DFT results

[PBE] clinopyroxene NaTiSi₂O₆, +1.5% [100] uniaxial strain: volume per atom = 11.3 A^3/atom [measured: unstrained NaTiSi2O6 (C2/c): volume 10.91 Å³/atom (diffraction)]
[GW (G0W0 from PBE)] cubic PbTiO3 (space group Pm-3m): computed E_g = 2.83 eV
[rSCAN] ordered W₀.₆₂₅Mo₀.₃₇₅ (space group P2, No. 3): electronic density of states near the Fermi level (within about 0.2 eV) = 0.457 states/eV per atom
[r²SCAN] Sn2ZnO3 (space group C2/m), +2% biaxial strain in the (001) plane: avg. in-plane stress (+ = tension) = 2.996 GPa
[PBEsol] Th₂BiN₂ (thorium bismuth nitride) (space group I4/mmm, No. 139), pressure: 1 GPa: minimum optical phonon frequency ω_min at the Γ point (imaginary modes negative) = 59.31 1/cm
[PBEsol] InBSBr₄ (space group F4̄3m, No. 216): formation energy = -0.01 eV/atom
[TPSS] HfSi₅N₈ (space group I4̄, No. 82), in the GeSi₅N₈ lattice: computed smallest direct gap = 3.733 eV
[PBE+U] Cs₄V₅O₁₂ (cesium vanadium oxide) (space group P3̄m1, No. 164): magnetic moment per atom = 0.24 Bohr magnetons per atom